At the r2SCAN level, Ni3PbN [Pm-3m] shows a calculated density of 10.94 g/cm³, an E_coh of 4.19 eV per atom and a N(E_F) of 0.918 per eV per atom. According to Boltzmann equation in PET-MAD, on a structure that the potential relaxed and DFT didn't, CuZn2GaS4 [I-42m] (temperature: 300) has a coherence fraction κ_C/κ_L at room temperature (MLIP, BTE) of 1 %, a four-phonon scattering fraction for heat-carrying phonons at room temperature (BTE, MLIP) of 18 % and a MFP below which phonons contribute 50% of κ_lat at room temperature (ML potential, BTE) of 226.9 nm. At the r2SCAN level, Li4Y3Ge4 [Immm] shows a calculated density of 4.71 g/cm³, an energy above the convex hull of competing phases of -5 meV per atom, an E_coh of 3.86 eV per atom and a N(E_F) of 0.21 per eV per atom. According to PBEsol, ScZrCd [I4mm] has an ω_log of 13.4 meV and a λ⟨ω²⟩ of 97 meV². At the r2SCAN+rVV10 level, RbBrF [I4/mmm] shows a formation energy of -2.0 eV per atom. According to HSE06, scandium oxybromide [P4/nmm] has a calculated smallest direct gap of 5.21 eV. At the r2SCAN level, barium azide [R-3m] shows a magnetic moment of 0.0 μB/atom. At the a symmetry test for piezoelectricity level, KHoTi2O6 [Cmmm] shows an absolute c-axis piezoelectric strain coefficient d_33 of 0.0 pC/N, a maximum thickness-extensional electromechanical coupling k_t² of 0.0 %, a piezoelectric charge coefficient d_33 along the direction of its maximum of 0.0 pC/N, a maximum longitudinal piezoelectric stress coefficient of 0.00 C/m2, a max. clamped-film piezoelectric constant e31,f of 0.00 C/m2 and a maximum piezoelectric voltage constant g_33 of 0 mV m/N. At the r2SCAN level, potassium tungstate [C2/m] shows a magnetic moment of 0.0 μB/atom. According to PBE, CaAg2Si2 [I4/mmm] has a calculated density of 5.34 g/cm³, an energy above the convex hull of competing phases of -16 meV per atom, an E_coh of 3.51 eV per atom and a N(E_F) of 0.28 per eV per atom. At the r2SCAN level, calcium phosphide [C2/m] shows a formation energy of -1.3 eV per atom. In the lab, Ca3P2 (phase not stated) shows a formation enthalpy of -506 kJ/mol, or -1.05 eV/atom (single crystal, 298 K). According to r2SCAN, Ag2CoO2 [P-3m1] has a calculated density of 8.37 g/cm³, an energy above the convex hull of competing phases of 9 meV per atom, an E_coh of 4.02 eV per atom and a N(E_F) of 0.30 per eV per atom. At the PBEsol, with HSE06's band energies level, Ag2ZnTeI2 [P3m1] (carriers: electrons) shows an acoustic-mode share of the resistance to electron transport, to the nearest 5 percent of 0.0 % and an electron density-of-states effective mass (HSE06) of 0.16 mₑ. According to r2SCAN, ThPoTe3 [P4/nmm] has a flat-surface absorptance averaged over the solar spectrum of 45 %, a negative of the ratio of the real to the imaginary part of the permittivity at 633 nm of 0.18, a reflectance R at λ = 633 nm of 54 % and a T_vis (daylight, 10 nm thick film) of 46 %. According to r2SCAN+rVV10, 3R-Lu2CCl2 has a calculated density of 7.18 g/cm³, an energy above the convex hull of competing phases of -51 meV per atom and an E_coh of 5.78 eV per atom. According to vdW-DF-cx, silver bromide [R-3m] has a V/N of 26 Å3/atom. Experimentally, AgBr (Fm-3m) has a volume of 24.04 Å³/atom (diffraction).